First-principles data

Formula, Space group, Case, experiment, Functional, Remark, Result
NaCuI2O6, Pc, -, -, HSE06 hybrid DFT, -, theoretical min. direct gap 2.286 eV
AlN (aluminum nitride), "F-43m, no. 216", -, -, PBE+D3(BJ), doubtful, hole effective mass (harmonic mean over directions) 0.664 m0
TaNb2PO10, P4mm, -, -, DFT (PBEsol), -, V/N 16.6 Å^3/atom
cubic HfO2, -, -, HfO2 (phase not stated): band gap = 6.0 eV (gate dielectric), HSE06 hybrid DFT, -, theoretical band gap 5.46 eV
InGaAl2N4 (indium gallium aluminum nitride), "I-4, no. 82", at 10 GPa, -, optB88-vdW, -, theoretical band gap 2.66 eV
In4P3As, "Cm, no. 8", -, -, GFN1-xTB (tight binding), -, V/N 26.9 Å^3/atom
vacancy-ordered double perovskite Rb2TiCl6, "Fm-3m, no. 225", -, volume = 27.13 Å³/atom (diffraction), PET-OMat-S (machine-learned potential), -, V/N 29.9 Å^3/atom
4H-SiC, "P63mc, no. 186", +0.5% biaxial strain in the (0001) plane, "unstrained SiC (4H, P63mc): electron mass = 0.36 m_e (300 K)", DFT (PBE), -, electron effective mass 0.36 m0
TaSi5C6, P3m1, -, -, LAK, -, DOS within ~0.4 eV of EF 0.141 states/eV per atom
MoCr3O8 (molybdenum chromium oxide), "P2/m, no. 10", -2.4% uniaxial strain along [001], -, DFT (PBEsol), -, DOS within ~0.4 eV of EF 0.357 states/eV per atom; spin polarization near EF 55.70 %; maximum local spin moment 2.301 μB; strain energy per atom 2.973 meV atom⁻¹; applied uniaxial stress (σ > 0 for tension) -3.842 GPa
NaSnP (sodium tin phosphide), "P63mc, no. 186", -, -, DFT (PBEsol), -, V/N 25.5 Å^3/atom
SnGeN2, "Ima2, no. 46", +1.5% biaxial strain in the (010) plane, -, PBE0@PBE, -, theoretical min. direct gap 2.893 eV
In6AlP5As2, "R3m, no. 160", -, -, PET-OMat-S (machine-learned potential), -, c44 26.82 GPa; Poisson's ratio from the Hill-averaged bulk and shear moduli 0.275; Vickers hardness (empirical model) 4.594 GPa; polycrystalline longitudinal sound velocity 4.629 km/s; aggregate shear-wave velocity VS 2.579 km/s; Debye temperature ΘD from the average sound velocity 286.9 K
VNbO4 (vanadium niobium oxide), "I-4m2, no. 119", spins ferromagnetic, -, HSEsol, -, magnetization M 0.33 μ_B/atom
intermetallic Ni2Al5, "R-3m, no. 166", -0.8% biaxial strain in the (0001) plane, -, DFT-LDA, -, strain component in the direction normal to (0001) 0.510 %
intermetallic Cu5Co3, "Im-3m, no. 229", -, -, DFT (PBEsol), -, density 9.345 g/cm3; average nearest-neighbor distance ⟨dNN⟩ 2.425 Å; cell length a 5.601 Å; Cu-site bond length averaged over the 8 nearest neighbours 2.425 Å
Fe2Ni5, R-3m, +0.75% biaxial strain in the (11-20) plane, -, DFT (PBEsol), -, V/N 10.7 Å^3/atom
In2Ga2Se3Te, -, "sheet, +1.5% biaxial strain in its plane", -, r2SCAN meta-GGA, doubtful, ionization energy 5.67 eV
intermetallic ScAl, "Fd-3m, no. 227", -, -, rev-vdW-DF2, -, theoretical band gap 0.00 eV
PbZrCSe, "R3m, no. 160", -, -, DFT-LDA, -, V/N 22.0 Å^3/atom
InAlN2 (indium aluminum nitride), "P3m1, no. 156", -, -, r²SCAN+D4, -, V/N 12.8 Å^3/atom
β-Bi2Pd, -, +1.2% biaxial strain in the (001) plane, -, PBE+D3(BJ), -, strain component in the direction normal to (001) -1.373 %
Sr2ZrTiO6 (strontium zirconium titanium oxide), "Amm2, no. 38", -, -, PET-OMAD-S+D3(BJ) (machine-learned potential), -, V/N 12.8 Å^3/atom
GeO2, "Ima2, no. 46", -, -, DFT-LDA, -, electron effective mass 0.50 m0
ScTaO4 (scandium tantalum oxide), "Cmmm, no. 65", -3% biaxial strain in the (100) plane, -, DFT (PBEsol), -, V/N 11.3 Å^3/atom
InGa2Sb3, P3m1, -, -, MACE-MPA-0+D3(BJ) (machine-learned potential), -, V/N 30.6 Å^3/atom
Zn4Sn2SiGeO12, "R3, no. 146", at 10 GPa, -, DFT (PBE), -, hole effective mass (harmonic mean over directions) 2.542 m0
MgZnO2, R-3m, -1.5% uniaxial strain along [0001], -, rigid-ion Morse (force field), -, V/N 9.2 Å^3/atom
WMoS3Se, "P3m1, no. 156", -, -, GW (G0W0 from LDA), doubtful, theoretical band gap 1.14 eV
ScBN2, P3m1, -, -, GW (G0W0 from PBE), -, theoretical min. direct gap 3.007 eV
Ca7FePt2O12 (calcium iron platinum oxide), "R32, no. 155", -, -, PBE+U, -, "theoretical E_CBM − E_VBM over the mesh k-points only (may exceed the true Eg, taken as 0 if below 0.1 eV) 2.35 eV"
L12 Fe3Pd, Pm-3m, -, -, DFT (PBEsol), -, DOS within ~0.2 eV of EF 1.096 states/eV per atom; average Fermi velocity 3.195 10⁵ m/s; spin polarization near EF -67.46 %; maximum local spin moment 2.661 μB